Calculated properties

Y4Sb2Te3 (P-43m) / PET-OMat-S (machine-learned potential) / cell volume per atom 41.1 Å³ per atom
ordered Ba$_{0.5}$Sr$_{0.5}$TiO$_{3}$ (Fm-3m, no. 225) / PBEsol (remark: doubtful: the cells may differ in a second way, such as a distortion that only some of them made, so their differences needn't come from the stated change) / cell volume per atom 12.3 Å³ per atom
Al1 Ni1 (P-6m2, no. 187) / PBEsol / cell volume per atom 12.2 Å³ per atom [lab value: Al1 Ni1 (Pm-3m): volume 11.96 Å³/atom (diffraction)]
Ge1 Si1 V1 (F222, no. 22) / LDA / cell volume per atom 13.1 Å³ per atom
C4 Mo3 Nb3 (P4mm, no. 99), at 2.5 GPa / r2SCAN / cell volume per atom 12.2 Å³ per atom
Ba3 O9 Ti2 Zr1 (Cmmm, no. 65), ε_[100] = +0.8%, uniaxial / PET-OMAD-S (machine-learned potential) / cell volume per atom 13.3 Å³ per atom
Fe1 Mn2 Na6 O6 (C2/c, no. 15) / PBE+U / cell volume per atom 13.8 Å³ per atom
Mg10TlPb (C2) / PBE / cell volume per atom 23.7 Å³ per atom
Hf1 Nb1 O8 Ta2 (Imm2, no. 44), (100) biaxial strain, ε = +0.8% / PBE / cell volume per atom 12.4 Å³ per atom
NaCl-type LaS / PBE / cell volume per atom 25.4 Å³ per atom [lab value: volume 24.24 Å³/atom (diffraction)]
Mn2Co4GeSb (R-3m), -2% biaxial strain in the (0001) plane / PET-OMat-S (machine-learned potential) / cell volume per atom 12.4 Å³ per atom
Co1 Fe2 Mn1 Ni12 (R-3m, no. 166) / r2SCAN / cell volume per atom 10.9 Å³ per atom